compound, symmetry, system, functional, remark, result, experiment
Ba3ZrHf2O9, P4/mmm, in the Ba3ZrTi2O9 lattice, DFT (PBEsol), doubtful, hole mass (harmonic mean over directions) 1.141 m_e, -
ordered GaSe0.5S0.5, -, "ultrathin sheet, uniaxial strain εxx = -1%, x ∥ shortest lattice vector", revTPSS, -, mean electron mass 0.20 electron masses, -
InGaSSe, P-6m2, pressure: 6 GPa, PBE+D3(BJ), -, lowest optical phonon at the zone centre (negative if imaginary) 33.61 cm⁻¹, -
trigonal Te, P3121, pressure: 2 GPa, PBE+D3, -, lowest optical phonon at the zone centre (negative if imaginary) 77.96 cm⁻¹, -
BaCaGe2O6, P4/mmm, -, DFT (PBEsol), -, energy of formation -2.27 eV per atom, -
ZrV4C3, P63/mmc, pressure: 5 GPa, PET-OMat-S (machine-learned potential), -, volume 11.2 Å³ per atom, -
B2 RuAl, Pm-3m, +2.4% [001] uniaxial strain, SevenNet-l3i5 (machine-learned potential), -, "energy relative to the unstrained cell 5.372 meV/atom; uniaxial stress, positive in tension 5.154 GPa", -
AgAlO2, Pna21, +1.2% biaxial strain in the (010) plane, WC, -, volume 12.8 Å³ per atom, unstrained AgAlO2 (Pna21): volume = 12.73 Å³/atom (diffraction)
In3GaSbAs3, R3m, "biaxial ε∥ = -0.5%, (0001) plane", DFT (PBE), -, lattice constant a 4.363 Å; lattice constant c 42.98 Å; density 5.348 g/cm³; mean distance to the nearest neighbour 2.629 Å; shortest distance from As to its first shell of neighbours 2.491 Å; longest distance from As to its first shell of neighbours 2.679 Å, -
AgCu11Al4, P-4m2, "biaxial ε∥ = +0.5%, (001) plane", DFT (PBE), -, strain normal to the (001) plane -0.613 %, -
Pt5Co4Pd, P4/m, -, DFT (r2SCAN), -, calculated band gap 0.00 eV, -
rock-salt RbF, Fm-3m, -3% biaxial strain in the (110) plane, GW (G0W0@LDA), -, calculated band gap 9.18 eV, unstrained RbF (Fm-3m): optical gap = 9.5 eV (lowest absorption peak)